## VPt (P4/mmm)
DFT (r2SCAN) results
V/N: 14.0 Å^3/atom
expt.: volume 14.08 Å³/atom (diffraction)

## HfCo$_3$Al$_2$ (No. 123)
DFT (PBEsol) results
elastic modulus C$_{33}$: 278.0 GPa
elastic modulus C$_{44}$: 94.06 GPa
polycrystalline Poisson's ratio ν (Hill average): 0.288
polycrystalline longitudinal elastic wave velocity v$_l$: 5.816 km/s
v$_t$ (polycrystal): 3.172 km/s
Debye temperature derived from elastic moduli: 453.5 K

## Pd2CuSn (I4/mmm)
r²SCAN+SOC results
density of states within about 0.2 eV of the Fermi energy: 0.427 states/eV per atom
average electron speed at the Fermi level: 7.289 10⁵ m/s

## FeNi2HgN (P4/mmm)
DFT (PBEsol) results
V/N: 11.2 Å^3/atom

## InGa$_5$P$_5$As (No. 156)
TM results
m$_e$*: 0.19 m₀

## Ti$_4$Rh$_3$Au$_5$ (No. 12)
DFT (r2SCAN) results
V/N: 15.8 Å^3/atom

## wurtzite BeO (P63mc), +1% uniaxial strain along [11-20]
hybrid DFT (HSE06) results
theoretical lowest direct bandgap: 9.437 eV
expt.: unstrained BeO (wurtzite, P63mc): band gap 10.6 eV

## BaRhPO$_6$ (No. 149)
DFT (LDA) results
maximum local spin moment: 0.000 Bohr magnetons